Computed values

Within DFT-r2SCAN, ThCrB4 (#55) is found to have a crystallographic density Dx of 8.43 g/cm³, an energy relative to competing phases of -17 meV per atom, a crystal binding energy relative to isolated atoms of 6.27 eV/atom and a DOS at the Fermi level of 0.22 per eV per atom.
Within AFQMC on cohesion (with the RPA's size correction), ZnGa2SiP4 (#121) is found to have an AFQMC cohesive energy of 3.718 eV/atom and a ratio of the correlation contribution to the total cohesive energy of 47 %.
Within r²SCAN+DMFT at 600 K with a fixed double counting, Nd2Co3Al9 (Cmcm) (remark: 4f levels left out) is found to have a proportion of states on the magnetic ions at the poorer edge of the DMFT band gap, defined as 0 if the gap is absent or set by a broad band of 0.00 %.
Ba3Si6O9N4 (P3) was studied in DFT-r2SCAN, where its shear modulus equals 57 GPa and its E-modulus equals 143 GPa.
CoZnGa (#47) was studied in DFT-r2SCAN, where its crystallographic density Dx equals 7.31 g/cm³, its energy relative to competing phases equals 0 meV per atom, its crystal binding energy relative to isolated atoms equals 3.16 eV/atom and its DOS at the Fermi level equals 0.25 per eV per atom.
the BaSrCu2O4 (102) surface (#123) was studied in DFT-r2SCAN, where its ionisation energy equals 4.33 eV.
Al4C2SeS (#7) was studied in DFT-r2SCAN, where its crystallographic density Dx equals 3.18 g/cm³ and its crystal binding energy relative to isolated atoms equals 5.04 eV/atom.
Within r²SCAN+U, Cu5O2(AsO4)2 (P-1) is found to have a largest local moment of 0.70 μ_B, a saturation magnetisation μ_0M_s of 0.00 T and a FM stabilisation energy against the most favourable competing order of -11.9 meV per magnetic atom.
the ThHg2Sn (001) surface (#123) was studied in DFT-r2SCAN, where its specific surface energy equals 0.74 J/m2.
SrCo2Ge2 (#139) (reaction: emptying_Sr) was studied in the RPA on a reaction (on r²SCAN's orbitals), where its mean energy to give off all its Sr as a solid by the RPA equals 1.12 eV per Sr atom.
C14 WBe2 was studied in DFT-r2SCAN, where its shear modulus equals 185 GPa and its E-modulus equals 437 GPa.
Within DFT-r2SCAN, RuOs (#187) is found to have a formation energy of -0.01 eV/atom.
In the lab, Pr5Co19B6 (P6/mmm) shows a saturation moment per atom of 0.79 μB (saturation magnetization). Within DFT-r2SCAN, Pr5Co19B6 (#191) (remark: 4f moments left out; the magnetic order is undecided) is found to have a largest local moment of 1.94 μ_B, a saturation magnetisation μ_0M_s of 0.58 T and an absolute spin polarisation at the Fermi level of 45 %.
TlSe-type InGaTe2 was studied in r²SCAN+rVV10, where its bulk elastic modulus equals 25 GPa.
iron(II) selenate (#63) was studied in DFT-HSE06, where its V/N equals 12.8 A^3/atom.
half-Heusler YNiBi was studied in the RPA on a second structure type (on r²SCAN's orbitals), where its random phase approximation (RPA) energy difference, ZrBeSi prototype minus this structure equals 187 meV per atom.